Calculated properties

compound  space group  theory  result  experiment
rutile tin(IV) oxide  P4_2/mnm  mBEEF  atomic volume 12.2 Å3/atom  volume 11.92 Å³/atom (diffraction)
RbLaF4  P4/mmm  DFT-PBEsol  me* 3.46 m0  -